Calculated properties

## ReW3S4Te4 [Pm]
LAK results
density of states within about 0.4 eV of the Fermi level: 0.282 states/eV per atom

## Cd2K3Cl7 [I4/mmm], -2.25% biaxial strain in the (100) plane, other dimensions held
GGA-PBE results
calculated band gap: 2.52 eV

## ordered Ta0.25Nb0.75C [Imm2]
MACE-MPA-0 (machine-learned potential) results
volume: 11.8 Å³/atom

## ZnSeO4 [P2/c], on the lattice of ZnWO4
GGA-PBE results
mean distance to the nearest neighbour: 1.843 Å
mean distance from the Se site to its 6 nearest neighbours: 1.909 Å

## Sn3Ge3Si2 [P3m1]
GGA-PBEsol results
lowest optical phonon at the zone centre (negative if imaginary): 35.84 cm⁻¹

## TiAl3-type Ga3Nb
GGA-PBE results
remark: without LO-TO splitting
highest zone-center phonon frequency: 237 cm-1

## V2AsPO8 [I-4], on the lattice of Al2AsPO8
LDA+U results
largest spin moment on one atom: 1.827 μB

## SnSi3CGe3 [Cm]
PET-OMAD-S (machine-learned potential) results
shear modulus (Hill average): 41.27 GPa
Young's modulus (Hill average): 105.9 GPa

## Ti4Mo3N7 [C2/m]
r2SCAN meta-GGA results
volume: 9.8 Å³/atom

## ordered In0.75Ga0.25P0.25Sb0.75 [Pmm2], +0.75% biaxial strain in the (001) plane
r2SCAN+D3(BJ)-ATM results
remark: doubtful: the gap is so narrow that the bands may be crossed or inverted
calculated smallest direct gap: 0.056 eV

## spinel Ni3S4
GGA-PBEsol results
volume: 14.4 Å³/atom
observed: volume = 15.10 Å³/atom (diffraction)

## antiperovskite AlLa3C
r2SCAN+rVV10 results
density of states within about 0.2 eV of the Fermi level: 0.614 states/eV per atom

## TiSi [Cmmm], -3% uniaxial strain along [001]
GGA-PBEsol results
longest distance from Ti to its first shell of neighbours: 2.770 Å
mean transverse strain: 1.114 %

## ordered W0.8Mo0.2 [R-3m], +2% biaxial strain in the (0001) plane, other dimensions held
rSCAN results
density of states within about 0.2 eV of the Fermi level: 0.422 states/eV per atom

## Lu [P63/mmc]
GGA-PBE results
density of states within about 0.2 eV of the Fermi level: 1.716 states/eV per atom
mean Fermi velocity: 2.928 10⁵ m/s

## B3 AlP, -3% biaxial strain in the (110) plane
GFN1-xTB (tight binding) results
lowest optical phonon at the zone centre (negative if imaginary): 380.1 cm⁻¹